| Formula | Symmetry | Case | Method | Volume [Å³ per atom] | measured |
|---|---|---|---|---|---|
| PbBr2 | Cmce | +0.5% biaxial strain in the (001) plane | rev-vdW-DF2 | 36 | unstrained PbBr2 (Pnma): volume 30.32 Å³/atom (diffraction) |
| Y2Sc5N7 | Immm | - | MACE-MPA-0 (machine-learned potential) | 13 | - |